crystal & space group & case & functional & remark & result & experiment \\
\hline
Sc₂TeO₆ & P321, trigonal & - & DFT-r2SCAN & - & shear modulus of elasticity 73 GPa; modulus of elasticity in tension 191 GPa & - \\
Ba2C6O & P-3m1 & - & DFT-r2SCAN & - & ρ 4.66 g/cm3; E_compound − E_competing phases 41 meV/atom; crystal binding energy relative to isolated atoms 6.53 eV atom⁻¹; D(E_F) 0.16 per eV per atom & - \\
Y₂Zr₂O₇ & Fd-3m, cubic & - & DD-r²SCANH with spin-orbit coupling & - & calculated E_g 5.33 eV & - \\
MgTiN2 & Pmc21 & - & DFT-r2SCAN & - & ρ 3.64 g/cm3; E_compound − E_competing phases 48 meV/atom; crystal binding energy relative to isolated atoms 5.51 eV atom⁻¹ & - \\
TiAuAl & P63/mmc & (11-24) surface & DFT-r2SCAN & - & surface energy σ 1.61 J/m^2 & - \\
Li24CuZn7P4 & P3m1 & - & DFT-r2SCAN & - & E_compound − E_competing phases 61 meV/atom; crystal binding energy relative to isolated atoms 2.20 eV atom⁻¹ & - \\
Pd₁₁Se₁₀ & P4/mmm, tetragonal & (100) slab & DFT-r2SCAN & - & r2SCAN molecular adsorption energy of CH₄ -0.11 eV & - \\
LaCoN & P4₂/mmc, tetragonal & - & DFT-r2SCAN & - & bulk modulus B_0 130 GPa & - \\
Ca₂ZnN₂ & I4/mmm, tetragonal & - & DFT-HSE06 & - & calculated minimum direct band gap 1.97 eV & smallest direct gap = 1.9 eV (crystalline Ca2ZnN2, powder) \\
BPH & P-3m1, trigonal & - & DFT-r2SCAN & - & calculated E_g 2.87 eV & - \\
LiRhSi₂O₆ & C2/c, monoclinic & (100) slab & DFT-r2SCAN & may be polar & surface energy σ 1.38 J/m^2 & - \\
Li₄Mg₅Ta₂O₁₂ & C2, monoclinic & - & DFT-r2SCAN & - & net magnetization 0.00 Bohr magnetons per atom & - \\
PbSc₄Hf₂O₁₂ & P1, triclinic & - & DFT-r2SCAN & - & calculated E_g 2.81 eV & - \\
Be3SeS2 & Cmc21 & - & DFT-HSE06 & - & cell volume per atom 15.2 Å³ per atom & - \\
Tl₂₃Cu₈MoBr₄₈ & P1, triclinic & - & r²SCAN+U+rVV10 & the magnetic order is undecided & net magnetization 0.04 Bohr magnetons per atom & - \\
Ra₃GaN₃ & Pnma, orthorhombic & (011) slab & DFT-r2SCAN & - & surface energy σ 0.29 J/m^2 & - \\
Cs2LiAlAs2 & Pmmn & - & r²SCAN+rVV10 & - & cell volume per atom 31.3 Å³ per atom & - \\
MgHg₃Se₄ & P-43m, cubic & - & r²SCAN+rVV10 & - & shear modulus of elasticity 13 GPa; modulus of elasticity in tension 37 GPa & - \\
Ta2WMo2O14 & C2/m & - & DFT-HSE06 & - & calculated minimum direct band gap 3.40 eV; bandgap calculated with spin–orbit coupling (SOC) 3.26 eV & - \\
Cr₁₈Si₅O₃₃(CH₃)₅(BO₃) & P3, trigonal & - & r²SCAN+U+rVV10 & - & largest atom-resolved magnetic moment 2.38 Bohr magnetons; spontaneous magnetization 0.00 T; energy gain of the FM state over the most stable alternative spin configuration -84 meV per magnetic atom & - \\
MgAl₂SnN₄ & P-42₁c, tetragonal & - & DFT-r2SCAN & - & ρ 4.35 g/cm3; E_compound − E_competing phases 81 meV/atom; crystal binding energy relative to isolated atoms 4.90 eV atom⁻¹ & - \\
NaBaHfTaO₆ & F-43m, cubic & ion: Cu, by: interstitial, directions: 1 & HSE06 (on a learned potential's structures, which DFT didn't relax again where its forces were small, with any size correction from that potential's own relaxations, and in HSE06's lattice) & - & lowest barrier to long-range interstitial Cu migration with the HSE06 hybrid functional 2.73 eV & - \\
NaTaSeS & P6₃mc, hexagonal & - & DFT-HSE06 & - & calculated E_g 0.98 eV & - \\
Cu2GaAlTe4 & I-4 & - & DD-r²SCANH with spin-orbit coupling & - & calculated E_g 1.33 eV & Cu2GaAlTe4 (alloy, I-42d): band gap = 1.45 eV (nanostructure) \\
Lu₂Zn₆Th₂O₆S₇ & Amm2, orthorhombic & - & DFT-r2SCAN & - & cell volume per atom 17.8 Å³ per atom & - \\
NaLiAl₃SbTe₄ & P1, triclinic & - & DFT-HSE06 & - & calculated minimum direct band gap 2.73 eV; bandgap calculated with spin–orbit coupling (SOC) 2.53 eV & - \\
CsAcO2 & R-3m & - & r²SCAN+rVV10 & - & net magnetization 0.00 Bohr magnetons per atom & - \\
Na₆Zn₃Si₃Se₈S₄ & I-42m, tetragonal & - & r²SCAN+rVV10 & - & net magnetization 0.00 Bohr magnetons per atom & - \\
Sn₇H & P-3m1, trigonal & - & r²SCAN+rVV10 & without spin-orbit coupling & calculated E_g 0.00 eV & - \\
K₃NaNi₄Si₄O₁₄ & P312, trigonal & - & r²SCAN+U & - & shear modulus of elasticity 73 GPa; modulus of elasticity in tension 187 GPa & - \\
Ag2GeBr4 & Cm & - & HSE06 with spin-orbit coupling where it matters, at 300 K & - & hole density-of-states effective mass (HSE06) 0.33 mₑ & - \\
FeTiN₂ & R3m, rhombohedral & - & DFT-r2SCAN & - & largest atom-resolved magnetic moment 3.50 Bohr magnetons; spontaneous magnetization 0.00 T; modulus of the electron spin polarization P(E_F) 0.00 %; energy gain of the FM state over the most stable alternative spin configuration -17 meV per magnetic atom & - \\